Computed values

Li2HOI (Pnma, orthorhombic) was studied in HSE06@PBE, where its calculated smallest direct gap equals 5.470 eV. The (110) surface of ZrSiO4 (I41/amd) (7.0 Å film) was studied in HSE06@PBE, where its calculated smallest direct gap equals 6.298 eV. Within HSE06@PBE, the (001) face of GeSiN2O (P21, monoclinic) (9.6 Å thick film) is found to have a calculated smallest direct gap of 4.410 eV. Within DFT-HSE06, the (11-20) face of Hg3S2Te (P3m1, trigonal) (8.8 Å thick film) is found to have a calculated smallest direct gap of 1.434 eV. WMoO6 (Pmn21) was studied in DFT-PBE, where its calculated smallest direct gap equals 2.116 eV. The (100) face of MgZn2S2Se (I-4m2, tetragonal) (8.0 Å thick film) was studied in DFT-PBE, where its calculated smallest direct gap equals 2.298 eV. Within DFT (LDA), the (11-20) face of CuPt-type Ga2AsSb (4.2 Å thick film) is found to have a calculated smallest direct gap of 1.399 eV. When bulk GaAs0.5Sb0.5 (alloy, F-43m) is measured, the band gap is 0.81 eV. Within HSE06@PBE, the (100) face of NaAg2SbS4 (I-42m, tetragonal) (6.1 Å thick film) is found to have a calculated smallest direct gap of 2.434 eV. The (110) surface of HfSnS4 (Imma) (5.1 Å film) was studied in rev-vdW-DF2, where its calculated smallest direct gap equals 1.159 eV. CdZnTe2 (R3m, rhombohedral) was studied in PBE0@PBE, where its calculated smallest direct gap equals 2.254 eV. Within DFT (LDA), rock-salt strontium monosulfide is found to have a calculated smallest direct gap of 2.709 eV. In the lab, SrS (Fm-3m) shows a smallest direct gap of 4.83 eV (NaCl type, single crystal, 2 K, direct gap at X point). Within RPBE, the (110) face of rubidium auride (RbAu) (Pm-3m, cubic) (17.8 Å thick film) is found to have a calculated smallest direct gap of 0.862 eV. Within DFT (LDA), the (11-20) surface of CuPt-ordered InGaP2 (R3m) (6.0 Å film) is found to have a calculated smallest direct gap of 0.668 eV. Measurements on bulk InGaP2 (R3m) find a band gap of 1.8 eV (spontaneously ordered sample, approximate value). Within rev-vdW-DF2, rhombohedral boron nitride is found to have a calculated smallest direct gap of 4.670 eV. When BN (hexagonal (layered), P63/mmc) is measured, the smallest direct gap is 6.42 eV (film, 300 K, photocurrent excitation spectroscopy). Within DFT-HSE06, the (001) face of SnGeO4 (P2/c, monoclinic) (5.1 Å thick film) is found to have a calculated smallest direct gap of 4.362 eV. Within HSE06@PBE, the (101) face of Zn2GeS4 (I-42m, tetragonal) (4.7 Å thick film) is found to have a calculated smallest direct gap of 4.084 eV.